Simulation summary

With HISS+SOC, we obtain for In$_{2}$TeS$_{4}$ in I4/m, tetragonal a theoretical electronic band gap of 2.8 eV. With DFT (PBEsol), we obtain for Cu4InSb in F-43m a theoretical electronic band gap of 0.0 eV. With DFT-LDA, we obtain for the gallium aluminum telluride GaAlTe$_{3}$ in Cc, monoclinic a theoretical electronic band gap of 0.6 eV. With HSE06 hybrid DFT, we obtain for GeSi$_{3}$C in R$\bar{3}$m, rhombohedral a theoretical electronic band gap of 0.0 eV. With r2SCAN meta-GGA, we obtain for the (110) surface plane of Rh-Co-Al compound RhCoAl$_{2}$ in Fm$\bar{3}$m, cubic (4.1 Å film) a theoretical electronic band gap of 0.0 eV. Calculations on NiPd3Pt4Sn4 in Cm with DFT (PBEsol) yield a theoretical electronic band gap of 0.0 eV. Calculations on Ir2Cu3Al3 in P3m1 with HISS yield a theoretical electronic band gap of 0.0 eV. Calculations on the (100) surface of LaNiRuGe2 in I-4m2 (10.2 Å film) with HSE06 hybrid DFT yield a theoretical electronic band gap of 0.0 eV. Calculations on the cesium antimonide Cs$_{2}$Sb in Pnma, orthorhombic with HSE06 hybrid DFT yield a theoretical electronic band gap of 0.8 eV. Calculations on the (010) surface of MnIr5 in Cmmm (11.4 Å film) with HSE06 hybrid DFT yield a theoretical electronic band gap of 0.0 eV. With TASK, we obtain for the (010) surface plane of ordered In$_{0.5}$Al$_{0.5}$P$_{0.5}$As$_{0.5}$ in Pmm2, orthorhombic (10.2 Å film) a theoretical electronic band gap of 1.6 eV. As measured, CrRhAs (P-62m) has a band gap of 0 eV (a metal, no gap). Calculations on the chromium rhodium arsenide CrRhAs in P$\bar{6}$2m, hexagonal with r2SCAN meta-GGA (remark: not the ground state) yield a theoretical electronic band gap of 0.0 eV. Calculations on a (110) film of In2Te (about 12 Å thick, with Ag for the outermost In) with r2SCAN meta-GGA yield a theoretical electronic band gap of 0.0 eV. With WC, we obtain for the magnesium hafnium manganese nitride Mg$_{3}$HfMn$_{2}$N$_{6}$ in C2/m, monoclinic (remark: not the ground state) a theoretical electronic band gap of 0.1 eV. Calculations on the (110) surface of Pb2CdSeTe2 in C2/m (8.3 Å film) with DFT (PBEsol) yield a theoretical electronic band gap of 1.1 eV. With HSE06 hybrid DFT, we obtain for the (100) surface plane of SrNiSiN in P4/nmm, tetragonal (5.6 Å film) a theoretical electronic band gap of 0.0 eV. Calculations on the barium magnesium silicide BaMgSi in Pnma, orthorhombic with revPBE0 yield a theoretical electronic band gap of 1.0 eV. Calculations on the plutonium osmium boride PuOsB$_{4}$ in Cmmm, orthorhombic with r2SCAN meta-GGA (remark: not the ground state) yield a theoretical electronic band gap of 0.0 eV. Calculations on the (100) surface plane of Ca-Pd-Zn compound CaPd$_{2}$Zn$_{2}$ in I4/mmm, tetragonal (4.1 Å film) with r2SCAN meta-GGA yield a theoretical electronic band gap of 0.0 eV. With HSE06 hybrid DFT, we obtain for the (100) surface plane of Zr-In-Al compound ZrInAl$_{2}$ in I$\bar{4}$m2, tetragonal (6.0 Å film) a theoretical electronic band gap of 0.0 eV. With r2SCAN+D3(BJ), we obtain for NbPtS$_{3}$Se in Pm, monoclinic a theoretical electronic band gap of 0.0 eV. Calculations on the (001) surface of AuCu3Al2 in I41/amd (5.7 Å film) with HSE06 hybrid DFT yield a theoretical electronic band gap of 0.0 eV. With TASK, we obtain for Al$_{2}$BiSbO$_{8}$ in Cmmm, orthorhombic a theoretical electronic band gap of 1.4 eV. With PBEsol+DMFT, we obtain for the hafnium cobalt tin antimonide Hf$_{8}$Co$_{4}$Sn$_{3}$Sb in Cm, monoclinic a theoretical electronic band gap of 0.0 eV. As measured, bulk Ta2Al (P42/mnm) has a band gap of 0 eV (metallic, no gap). Calculations on the (001) surface plane of Ta-Al compound Ta$_{2}$Al in I4$_{1}$/amd, tetragonal (19.4 Å film) with HSE06 hybrid DFT yield a theoretical electronic band gap of 0.0 eV. With HISS+SOC, we obtain for a (001) thin film of Zr-Ag-Al compound ZrAgAl (about 11 Å thick (on the ordered crystal's own axes), with Cu for the outermost Ag) a theoretical electronic band gap of 0.0 eV. With HSE06 hybrid DFT, we obtain for the (100) surface plane of Nb-W-Mo compound Nb$_{2}$WMo$_{4}$ in Fmm2, orthorhombic (6.3 Å film) a theoretical electronic band gap of 0.0 eV. Calculations on the (11-20) surface of Li2BaSrBi2 in P-3m1 (9.9 Å film) with HSE06 hybrid DFT yield a theoretical electronic band gap of 1.1 eV. With HSE06 hybrid DFT, we obtain for Sn$_{3}$Ge$_{4}$C in P3m1, trigonal a theoretical electronic band gap of 0.0 eV. Calculations on the scandium gallium aluminum nitride ScGa$_{3}$Al$_{3}$N$_{7}$ in Cm, monoclinic with MS0 yield a theoretical electronic band gap of 3.0 eV. With r2SCAN+rVV10, we obtain for the (001) surface plane of sodium calcium tantalum oxide Na$_{3}$Ca$_{2}$TaO$_{6}$ in Fddd, orthorhombic (14.6 Å film) a theoretical electronic band gap of 3.1 eV. Calculations on the (100) surface of RhAl8 in I4/mmm (8.4 Å film) with HSEsol yield a theoretical electronic band gap of 0.0 eV.